DFT results

Pb3V2O8 [P21/c] by HSE06 -> calculated least direct gap 4.16 eV, calculated band gap with spin-orbit coupling 3.97 eV
HfBa2CsS4Cl [I4/mcm] by HSE06 -> calculated least direct gap 3.37 eV
AgCuS [Cmcm] by HSE06 -> calculated least direct gap 1.11 eV [experiment: AgCuS (room-temperature orthorhombic (beta), Cmc21): band gap = 1.25 eV (powder, 300 K, diffuse reflectance)]
BiAg2NaF6 [Fm-3m] by HSE06 -> calculated least direct gap 3.61 eV
BaTl2Te2 [P-3m1] by HSE06 -> calculated least direct gap 2.08 eV
TeI [C2/m] by HSE06 -> calculated least direct gap 0.91 eV [experiment: TeI (α, P-1): band gap = 1.32 eV (single crystal, 300 K, direct, optical absorption)]
TeO2 [Fdd2] by PBE0 -> calculated least direct gap 5.98 eV, density 5.41 g/cm³ [experiment: TeO2 (alpha-TeO2 (paratellurite), P41212): smallest direct gap = 3.79 eV (powder, diffuse reflectance spectroscopy); TeO2 (paratellurite, P41212): density = 6 g/cm³ (293 K)]
NaNO3 [R3m] by HSE06 -> calculated least direct gap 4.67 eV
GaSiP [P21] by HSE06 -> calculated least direct gap 2.35 eV, density 3.26 g/cm³
YSeF [Pnma] by HSE06 -> calculated least direct gap 4.15 eV
BeCaI4 [Pmn21] by HSE06 -> calculated least direct gap 4.29 eV
RbCsGe2Br6 [R3] by HSE06 -> calculated least direct gap 1.97 eV
Bi2MgTe4 [R-3m] by r²SCAN+rVV10 -> calculated least direct gap 1.03 eV
NbAu2CuS4 [P-42m] by r2SCAN -> calculated least direct gap 1.54 eV
SrSeS [Ima2] by HSE06+D3 -> calculated least direct gap 2.85 eV, density 4.50 g/cm³, energy above competing phases 25 meV/atom
Sn2Cs2O3 [P21] by HSE06 -> calculated least direct gap 2.92 eV
Li2MoO4 [P-42m] by r2SCAN -> calculated least direct gap 4.70 eV
AcBiRa2O6 [Fm-3m] by HSE06 -> calculated least direct gap 3.96 eV
NaAcS2 [R-3m] by HSE06 -> calculated least direct gap 4.01 eV
NbLaO4 [Cmc21] by HSE06 -> calculated least direct gap 4.62 eV [experiment: NbLaO4 (monoclinic fergusonite, C2/c): band gap = 4.35 eV (powder, UV-vis diffuse reflectance)]
PbLaO2I [Cmcm] by HSE06 -> calculated least direct gap 4.21 eV, density 7.05 g/cm³, energy above competing phases 17 meV/atom
cubic K2SiF6 [Fm-3m] by HSE06 -> calculated least direct gap 9.73 eV [experiment: optical gap = 9.6 eV (powder, 7.3 K, exciton peak in synchrotron VUV luminescence excitation spectrum)]
Al3SrLiN4 [P-1] by r2SCAN -> calculated least direct gap 3.65 eV
MgLi2F4 [Cmmm] by r2SCAN -> calculated least direct gap 8.88 eV